Computed values

With PBEsol, we obtain for Ba₂RuPbO₆ (barium ruthenium lead oxide) [P4/mmm, #123] (under uniaxial strain of +1.2% in the [100] direction) a cell volume per atom of 14.7 Å³/atom.
With r2SCAN, we obtain for CCrNbSi [R3m, #160] (pressure: 6 GPa) (remark: doubtful) a cell volume per atom of 12.5 Å³/atom.
Calculations on Sn3Si5 [C2/c] (-1.2% uniaxial strain along [100]) with GFN1-xTB (tight binding) yield a cell volume per atom of 25.4 Å³/atom.
As measured, ZnSe (F-43m) has a volume of 22.76 Å³/atom (diffraction). Calculations on ZnSe (zinc selenide) [P6₃/mmc, #194] with PET-OMat-S+D3(BJ) (machine-learned potential) yield a cell volume per atom of 18.7 Å³/atom.